Simulation summary

Fe2Co7Ni (No. 156), (0001) biaxial strain, ε = +1.5% by SevenNet-l3i5 (machine-learned potential) => volume 10.5 Å³ per atom
LiGaVS4 (No. 74), (100) biaxial strain, ε = +1% by DFT-PBEsol => lattice constant a 6.639 Å, lattice constant b 7.270 Å, lattice constant c 10.52 Å, density 3.348 g/cm³, mean distance to the nearest neighbour 2.373 Å, shortest distance from S to its first shell of neighbours 2.352 Å
K2MoCl6 (Fm-3m) by DFT-PBE => volume 26.6 Å³ per atom; vs experimental value: volume 26.55 Å³/atom (diffraction)
Zr3TiSnAl3 (No. 6) by PW91 (remark: doubtful) => density of states at the Fermi level 0.605 states/eV per atom
PbNiCo2O4 (No. 10) by RPBE => density of states within about 0.2 eV of the Fermi level 0.320 states/eV per atom
GeSi5N8 (Pm), +0.8% uniaxial strain along [100] by HSE06@PBE => calculated smallest direct gap 5.602 eV
CSi3 (No. 115), +2.25% [100]/[001] shear strain by DFT-PBE => density of states at the Fermi level 0.115 states/eV per atom, energy relative to the unstrained cell 2.622 meV/atom, shear stress 2.513 GPa
TaNbP2 (No. 25), uniaxial strain ∥ [100]: +1% by DFT (LDA) => density of states within about 0.2 eV of the Fermi level 0.195 states/eV per atom, energy relative to the unstrained cell 1.049 meV/atom, uniaxial stress, positive in tension 2.235 GPa
Hf2Zr2TiN5 (No. 71), (010) biaxial strain, ε = -1% by DFT-PBEsol => calculated band gap 0.00 eV
In2PAs (No. 115), +1.2% [110]/[001] shear strain by DFT-PBEsol => energy relative to the unstrained cell 0.402 meV/atom, shear stress 0.470 GPa
NbMo3S8 (No. 44), uniaxial strain ∥ [100]: -2.4% by r2SCAN+rVV10 (remark: doubtful) => density of states within about 0.4 eV of the Fermi level 0.231 states/eV per atom
trigonal Te (P3121), +1.5% biaxial strain in the (0001) plane by PBE+D3(BJ) => lowest optical phonon at the zone centre (negative if imaginary) 79.73 cm⁻¹
GeZn3O4 (No. 123) by DFT-PBEsol => lowest optical phonon at the zone centre (negative if imaginary) -222.7 cm⁻¹
CoAgGa2 (No. 38) by DFT (LDA) => density of states within about 0.2 eV of the Fermi level 0.500 states/eV per atom, mean Fermi velocity 5.207 10⁵ m/s
WMo3 (No. 123), (001) biaxial strain, ε = +0.75% by DFT-PBEsol => volume 15.6 Å³ per atom
AgBiCl4, 2D form by PBE+D3 => ionization energy 6.20 eV